First-principles data

| crystal | symmetry | case | method | remark | result | experimental value |
|---|---|---|---|---|---|---|
| wurtzite zinc sulfide | - | - | r2SCAN | - | lowest Γ-point phonon frequency excluding acoustic modes (imaginary reported as negative) 71.65 cm-1 | - |
| hcp zinc | No. 194 | at 8 GPa | PBEsol | - | calculated energy gap 0.00 eV | Zn (P63/mmc) at ambient pressure: band gap 0 eV (a metal, no gap) |
| Co5Pt2SiGe3 | No. 187 | at 6 GPa | PBEsol | - | unit-cell edge length a 3.959 angstrom; unit cell dimension c 10.44 angstrom; density 10.91 g/cm³; mean nearest-neighbour distance 2.343 angstrom; average Pt-site bond length (11 nearest neighbors) 2.580 angstrom | - |
| MnCdNF | No. 187 | at 5 GPa | PBEsol | - | atomic volume 14.2 Å³/atom | - |
| GaAl3N4 | No. 8 | -2.25% biaxial strain in the (001) plane, other dimensions held | LDA | - | calculated E_g^dir 4.105 eV | Al0.75Ga0.25N (alloy, wurtzite, P63mc): band gap 5.25 eV (film, 300 K, deep-UV photoluminescence) |
| boron nitride | No. 194 | - | LDA | doubtful: it includes the strain energy of another functional's geometry | energy relative to the R3m phase 2.08 meV atom⁻¹ | - |
| BiSbTe3 | No. 160 | - | PBE+D3(BJ) | - | atomic volume 32.4 Å³/atom | - |
| BaFCl | No. 129 | +1.5% biaxial strain in the (001) plane | PBEsol | - | atomic volume 22.8 Å³/atom | unstrained BaFCl (P4/nmm): volume 23.25 Å³/atom (diffraction) |
| Cu2InAlS4 | P-3m1 | - | r2SCAN+D3(BJ) | - | atomic volume 20.2 Å³/atom | - |
| Mg3ZnO4 | No. 221 | +3.6% shear strain between [001] and [110] | RPBE | - | calculated energy gap 2.06 eV | - |
| scandium aluminate | No. 161 | -3.6% uniaxial strain along [0001] | PBEsol | - | average lateral strain 0.657 % | - |
| B2 ZrIr | - | - | BLYP | - | atomic volume 18.8 Å³/atom | volume 18.26 Å³/atom (diffraction) |
| Ti2Ni2InP | R3m | - | LDA | doubtful: the gap is so narrow that the bands may be crossed or inverted | calculated E_g^dir 0.140 eV | - |
| zinc-blende gallium antimonide | - | -1.5% biaxial strain in the (111) plane | PBE | without LO-TO splitting | highest-frequency Γ mode without LO–TO splitting 218 cm-1 | GaSb (F-43m): highest zone-centre phonon 226 cm⁻¹ (by Raman scattering, on a bulk sample) |
| Mn2PCl | Cm | - | HSE06 | - | maximum atom-resolved spin moment 4.173 Bohr magnetons | - |
| MnTe | P63/mmc | +2% uniaxial strain along [11-20] | PBEsol | not the ground state | mean Fermi velocity ⟨v_F⟩ 3.341 10⁵ m/s; electron spin polarization in an energy window around E_F -36.80 %; maximum atom-resolved spin moment 3.515 Bohr magnetons; E(ε) − E(0) 1.567 meV atom⁻¹; uniaxial normal stress (compression negative) 1.208 GPa | MnTe (P63/mmc): ordered moment 4.62 μB (for Mn, at 2 K, by neutron diffraction, on a single crystal) |